Crystal  Symmetry  System  Theory  Remark  Result  expt.
FeMo2 intermetallic  P-3m1, #164  ordered P-3m1 structure with 67% unlike-atom pairs  MS2  -  formation energy per atom 0.11 eV per atom  -
tetragonal CsO2  -  +2% biaxial (001) strain at constant perpendicular cell length  SevenNet-l3i5 (machine-learned potential)  -  lowest q = 0 optical phonon frequency ν_opt (minus sign if imaginary) 78.29 1/cm  -
CdZn3S2Te2  Amm2, #38  ordered variant in Imm2  DFT-PBE  doubtful: it includes the strain energy of another functional's geometry  ΔE relative to the Cmm2 configuration 2.926 meV atom⁻¹  -
In2AlN2As  Imm2, #44  -  MACE-MPA-0 (machine-learned potential)  -  mean atomic volume 17.5 A^3/atom  -
NiCuAl  Cm  +1.2% uniaxial strain along [001]  DFT-PBE  -  longest Ni bond length in the first coordination shell 2.745 angstrom; mean transverse strain ε_trans -0.459 %  -
BaCoSO  Cmcm, #63  ISPIN = 1  DFT-PBEsol  -  mean atomic volume 17.7 A^3/atom  -
RbLaF4  R-3m  -0.8% biaxial strain in the (0001) plane  DFT (LDA)  -  E(ε) − E(0) 1.141 meV atom⁻¹; average in-plane stress (σxx + σyy)/2 (tensile > 0) -1.026 GPa  -
SiS2  P21/c  +0.5% biaxial strain in the (100) plane  PET-OMAD-S+D3(BJ) (machine-learned potential)  without LO-TO splitting  top zone-centre optical mode 595 1/cm  unstrained SiS2 (bulk chain structure of edge-sharing tetrahedra, Ibam): highest zone-centre phonon = 630 cm⁻¹ (Raman)